LiTi2O4 (space group Imm2) / MACE-MPA-0 (machine-learned potential) / atomic volume 10 Å³ per atom [experimental value: LiTi2O4 (Fd-3m): volume = 10.55 Å³/atom (diffraction)]
Li4GeSiS6 (space group Cm), (010) surface, thickness t = 17.7 Å / PBE / electron affinity (EA) 3.6 eV
AlB5N6 (space group R3), Si-for-N substitution (Si_N) (site 1 of 4), 1/24 substitution / SevenNet-0 (machine-learned potential) / ΔE_sub 9.1 eV
In2SeS (space group R3m), sheet, 2 layers / rVV10 / effective mass of electrons 0.18 m0
molybdenum mononitride (MoN) (space group P6_3/mmc), (10-10) surface, thickness t = 7.4 Å / r²SCAN+rVV10 / DOS within ~0.2 eV of EF 0.572 states/eV per atom
Sr3Ca3Au2Zn2 (space group Amm2) / PBEsol / volumetric mass density 5.101 g/cm3 / average nearest-neighbor distance 3.084 Å / cell parameter a 4.376 Å / lattice parameter b 11.71 Å / lattice parameter c 11.54 Å / average nearest-neighbor distance around Zn (CN = 9) 3.248 Å
MoS2, Br substituting for S in a sheet, 1 in 24 / PBEsol / ΔE_sub 1.7 eV
calcium dichloride (CaCl2), (111) thin film, thickness ≈ 8 Å, Br substituted for the outermost Cl / r2SCAN / calculated minimum direct band gap 5.568 eV
zirconium sulfocarbide MAX phase, N-for-S substitution (N_S), 1/8 substitution / r2SCAN / DOS within ~0.4 eV of EF 0.221 states/eV per atom
SiAl2 (space group P-3m1) / PBE+D3 (remark: doubtful: it includes the strain energy of another functional's geometry) / ΔHf 0.1 eV atom⁻¹
OsSbS (space group P2_1/c), (001) surface, thickness t = 8.7 Å / PBEsol / work function 4.6 eV
Al4PAsSb2 (space group Pm) / SCAN / calculated electronic band gap 1.1 eV